Calculated properties

trigonal RhAgPtAl5 [#156] by GGA-PBEsol → near-Fermi-level density of states (DOS, window half-width ≈ 0.2 eV) 0.206 states/eV per atom
tetragonal Pb2SnZr3O9 [#123], constrained to the Pb2SnTi3O9 lattice by r²SCAN → computed band gap 2.4 eV
Heusler UNi2Sn by HSE → bulk modulus 131 GPa
tetragonal CeLi2In [#123], P4/mmm atomic arrangement with 33% mixed pairs by PET-OMat-S (machine-learned potential) → atomic volume 22 Å^3/atom
rhombohedral Ge2Si7C [#160] by HSE → computed band gap 0.0 eV
cubic DyPtPb [#216] by HSE (remark: not the ground state) → near-Fermi-level density of states (DOS, window half-width ≈ 0.2 eV) 1.831 states/eV per atom, spin polarization near EF -74.11 %, largest atomic spin magnetic moment 5.179 μ_B
monoclinic SnNbSe4 [#12] by rev-vdW-DF2 → atomic volume 25 Å^3/atom
monoclinic Fe2Pt3Ni7 [#12] by r²SCAN → computed band gap 0.0 eV
monoclinic HfTi2Si3 [#15] by DFT-LDA (remark: doubtful: it includes the strain energy of another functional's geometry) → E_form -0.8 eV/atom
Pt2S3 [R-3m] by r2SCAN+D3(BJ) → atomic volume 18 Å^3/atom
triclinic Th2NAsO [#1] by MACE-MPA-0+D3(BJ) (machine-learned potential) → G_Hill 66.59 GPa, aggregate Young's modulus Y (VRH) 169.3 GPa, max. Γ phonon freq. (computed cell) 483.4 cm-1, E − E(P3m1 ordering) 0.550 meV atom⁻¹, Poisson's ratio (Hill) 0.272, isotropic aggregate VP 4.673 km/s
cubic CoAg3 [#221] by AM05 (remark: without LO-TO splitting) → maximum zone-center phonon frequency (no LO-TO splitting) 197 cm-1
orthorhombic Cd3Hg2Se5 [#44] by r²SCAN → G_Hill 14.54 GPa, aggregate Young's modulus Y (VRH) 39.86 GPa, Poisson's ratio (Hill) 0.370, isotropic aggregate VP 3.311 km/s, transverse sound velocity vt of the polycrystalline aggregate 1.503 km/s
orthorhombic Mn3Al2Si [#65] by r²SCAN (remark: doubtful: it relaxed to a cell whose proportions differ from the given one's by over 8%) → atomic volume 13 Å^3/atom
hexagonal PtGe [#194] by optB88-vdW → E_form -0.3 eV/atom [measured: PtGe (Pnma): formation enthalpy -90.79 kJ/mol (direct synthesis calorimetry)]
orthorhombic Cr3C2 [#63], +3% (001) biaxial strain by PET-MAD-S 1.6 (machine-learned potential) → atomic volume 9 Å^3/atom [measured: unstrained Cr3C2 (Pnma): volume 9.02 Å³/atom (diffraction)]
LaYAgAl [P4mm] by GGA-PBEsol → atomic volume 25 Å^3/atom
rhombohedral Hg2RhAl3 [#166], at p = 10 GPa by HSE → C33 316.1 GPa, C44 53.86 GPa, Poisson's ratio (Hill) 0.360, isotropic aggregate VP 4.515 km/s, transverse sound velocity vt of the polycrystalline aggregate 2.111 km/s, ΘD (elastic) 280.2 K
monoclinic C6Cl2N4S2 [#14], at p = 2 GPa by HSE06+D3 → computed band gap 1.7 eV
tetragonal BaCaMnO4 [#107] by GGA-PBEsol → hole eff. mass (directional harmonic avg.) 1.679 mₑ, largest atomic spin magnetic moment 2.366 μ_B
AlW8 [I4/mmm] by DFT-LDA → near-Fermi-level density of states (DOS, window half-width ≈ 0.2 eV) 0.519 states/eV per atom
Sc2FeTl4Sn2 [I4/mmm], on the lattice of Sc2FeAl4Sn2 by GGA-PBEsol → computed band gap 0.0 eV
monoclinic Ni3ZnAg2Cu9 [#8] by PET-OMat-S (machine-learned potential) → bulk modulus 139 GPa
rhombohedral InF3 [#167], constrained to the IrF3 lattice by GGA-PBEsol → electron effective mass m* 0.46 mₑ
tetragonal Hf2OCl5 [#139], -1% (001) biaxial strain by PET-OMat-S (machine-learned potential) → E_strained − E_unstrained 2.391 meV atom⁻¹, average of the two in-plane principal stresses (tension taken as positive) -1.453 GPa
orthorhombic Hf3Ga3Al2 [#47] by HSEsol → atomic volume 17 Å^3/atom
cubic Mo4Co4SiGe3 [#215] by DFT-LDA (remark: doubtful: it includes the strain energy of another functional's geometry) → E_form -0.1 eV/atom
YTiPt6 [P4/mmm] by SCAN → near-Fermi-level density of states (DOS, window half-width ≈ 0.2 eV) 0.481 states/eV per atom
tetragonal PdPt4Ni3 [#139] by GGA-PBEsol → atomic volume 13 Å^3/atom
tetragonal Fe4CoPd2Ni [#139], -1.2% (001) biaxial strain by DFT-LDA → atomic volume 11 Å^3/atom
tetragonal K2CdTiO4 [#82] by MACE-MPA-0 (machine-learned potential) (remark: doubtful: it relaxed to a cell whose proportions differ from the given one's by over 8%) → E_form -2.2 eV/atom
tetragonal Mn2PtNiN [#123], at p = 10 GPa by HSE → computed band gap 0.0 eV